Computed values

Ga3P2As (I-4m2), (100) surface, 7.7 Å film; PW91 (remark: doubtful: it includes the strain energy of another functional's geometry); surface energy 0.7 J/m2
orthorhombic ordered PdGe₀.₅Si₀.₅ (Pmn2₁, orthorhombic); PET-OMat-S (machine-learned potential); bulk modulus 134 GPa
triclinic Ge₃N₈SiZn₄ (P1, triclinic); PBE; volume 12 Å³/atom
orthorhombic CdO₃Zn₂ (Imm2, orthorhombic); SevenNet-0 (machine-learned potential); volume 14 Å³/atom
Ca4Te3Se (Pm-3m); PBEsol; lattice constant a 6.198 Å
tetragonal Al₄CuRu (100) (I422, tetragonal), d_slab = 5.9 Å; r2SCAN+SOC; work function 4.1 eV
HfCoNiSi2 (I-4m2), (100) surface, 7.5 Å film; PBE; surface energy 2.3 J/m2
hexagonal MnBi (manganese bismuth) (P6₃/mmc, hexagonal); PBE; density of states within about 0.2 eV of the Fermi level 0.488 states/eV per atom; mean Fermi velocity 5.443 10⁵ m/s; spin polarisation near the Fermi level 5.91 %; largest spin moment on one atom 3.412 μB; vs experiment: ordered moment = 3.5 μB (single crystal, for Mn, 300 K, single-crystal neutron diffraction)
scheelite-type hafnium germanate, Nb dopant on a Ge site, 1/4 substitution; AM05; net spin moment of the cell 1 μB; largest spin moment on one atom 0.742 μB
GaNb4Se8 (F-43m), neutral Ga interstitial, 26-atom cell; PBE; density of states within about 0.4 eV of the Fermi level 0.394 states/eV per atom
trigonal Al₃As₂P (112̄0) (P3m1, trigonal), d_slab = 5.9 Å; PBE; theoretical smallest direct gap 0.382 eV
zinc-blende CuCl (F-43m), (110) surface, 9.4 Å film; LDA; ionization energy 5.6 eV